Computed values

With BEEF-vdW, we obtain for Cu2HfSSe2 (C2/m, #12) (+1.2% uniaxial strain along [010]) a volume of 21.1 Å³ per atom.
With r2SCAN meta-GGA, we obtain for the Au-Zn compound Au9Zn2 (C2/m, #12) a volume of 16.9 Å³ per atom.
With DFT (PBEsol), we obtain for ZnSiSbAs (I2_12_12_1, #24) a volume of 24.1 Å³ per atom.
With PET-OMAD-S (machine-learned potential), we obtain for ditantalum boride (I4/mcm, #140) (+4.5% biaxial strain in the (001) plane) a volume of 14.2 Å³ per atom. Measurements on unstrained Ta2B (I4/mcm) find a volume of 13.56 Å³/atom (diffraction).